{"formula": "Li2HgCl3I", "sg": "P1, No. 1", "xc": "PBEsol", "bulk elastic modulus [GPa]": 14}
{"formula": "ordered Mg0.25Zn0.75Se0.25S0.25Te0.5", "sg": "Pm, No. 6", "xc": "PBEsol", "bulk elastic modulus [GPa]": 53}
{"formula": "Ti3Al", "sg": "I4/mmm", "xc": "PBEsol", "bulk elastic modulus [GPa]": 119, "experiment": "Ti3Al (P63/mmc): bulk modulus 113 GPa"}
{"formula": "Ta4AuC2P", "sg": "P-6m2, No. 187", "xc": "PET-OMat-S (machine-learned potential)", "bulk elastic modulus [GPa]": 212}
{"formula": "ordered Mg0.2Zn0.8S0.8Se0.2", "sg": "Imm2, No. 44", "xc": "PET-OMat-S (machine-learned potential)", "bulk elastic modulus [GPa]": 63}
{"formula": "CaSnS2", "sg": "P4/mmm, No. 123", "xc": "SevenNet-l3i5 (machine-learned potential)", "bulk elastic modulus [GPa]": 48}
{"formula": "PdSe5", "sg": "P2/m", "xc": "PBEsol", "bulk elastic modulus [GPa]": 54}
{"formula": "wurtzite CdSe", "xc": "r2SCAN", "bulk elastic modulus [GPa]": 52, "experiment": "bulk modulus 55 GPa"}
{"formula": "Hf4WCr", "sg": "P4/mmm, No. 123", "xc": "PBEsol", "bulk elastic modulus [GPa]": 131}
{"formula": "SrYGa2", "sg": "Amm2, No. 38", "xc": "PBEsol", "bulk elastic modulus [GPa]": 44}
{"formula": "RhNi2Al3", "sg": "P4/mmm", "xc": "PBEsol", "bulk elastic modulus [GPa]": 185}
{"formula": "Ba2CaMgN8", "sg": "C2, No. 5", "xc": "HSE06", "bulk elastic modulus [GPa]": 37}
{"formula": "ordered ZrSSe0.5Te0.5", "sg": "P3m1, No. 156", "xc": "HSE06+D3(BJ)", "bulk elastic modulus [GPa]": 40}
{"formula": "CoPtSi2", "sg": "Pmn2_1, No. 31", "xc": "SevenNet-l3i5 (machine-learned potential)", "bulk elastic modulus [GPa]": 166}
{"formula": "MgHfO3", "sg": "R-3, No. 148", "xc": "PBEsol", "bulk elastic modulus [GPa]": 155}
{"formula": "BaLaGa2Ge2", "sg": "P-3m1, No. 164", "xc": "PBEsol", "bulk elastic modulus [GPa]": 57}
{"formula": "Sc2S2O6ClF", "sg": "Pm, No. 6", "xc": "SevenNet-l3i5+D3(BJ) (machine-learned potential)", "bulk elastic modulus [GPa]": 38}
{"formula": "Ag2Ni5", "sg": "I4/mmm, No. 139", "xc": "PBEsol", "bulk elastic modulus [GPa]": 180}
{"formula": "La6Ga2NO", "sg": "Fm-3m, No. 225", "xc": "r2SCAN", "bulk elastic modulus [GPa]": 72}
{"formula": "RbCN", "sg": "Pmmn, No. 59", "xc": "vdW-DF-cx", "bulk elastic modulus [GPa]": 17}
{"formula": "Zr4AgCu", "sg": "Cmmm, No. 65", "xc": "MACE-MPA-0 (machine-learned potential)", "bulk elastic modulus [GPa]": 108}
{"formula": "Ti4B2PSe", "sg": "P-6m2, No. 187", "xc": "PBEsol", "bulk elastic modulus [GPa]": 159}
{"formula": "InAlPSb", "sg": "P2221", "xc": "PBEsol", "bulk elastic modulus [GPa]": 60}
{"formula": "TiAuAl2", "sg": "P4/mmm, No. 123", "xc": "PBEsol", "bulk elastic modulus [GPa]": 136}
{"formula": "NaFeI4", "sg": "I-4, No. 82", "xc": "MACE-MPA-0 (machine-learned potential)", "remark": "not the ground state; doubtful: it relaxed to a cell whose proportions differ from the given one's by over 8%", "bulk elastic modulus [GPa]": 5}
{"formula": "SrMg5N2Sb2", "sg": "I4/mmm, No. 139", "xc": "PET-OMat-S+D3(BJ) (machine-learned potential)", "bulk elastic modulus [GPa]": 76}
{"formula": "LaBiO4", "sg": "C2/c, No. 15", "xc": "MACE-MPA-0+D3(BJ) (machine-learned potential)", "bulk elastic modulus [GPa]": 115}
{"formula": "ordered Ta1.5Nb0.5W3Ti", "sg": "Immm, No. 71", "xc": "PET-OMat-S (machine-learned potential)", "bulk elastic modulus [GPa]": 216}
{"formula": "Cs4RbCuO2Se", "sg": "P4/mmm", "xc": "MACE-MPA-0 (machine-learned potential)", "bulk elastic modulus [GPa]": 20}
{"formula": "Mg5ZnTeS2Se3", "sg": "P1, No. 1", "xc": "PBEsol", "bulk elastic modulus [GPa]": 50}
{"formula": "CdGa2Se3Te", "sg": "P1", "xc": "PBEsol", "bulk elastic modulus [GPa]": 35}
{"formula": "Hf2CCd", "sg": "R3m, No. 160", "xc": "PBEsol", "bulk elastic modulus [GPa]": 125}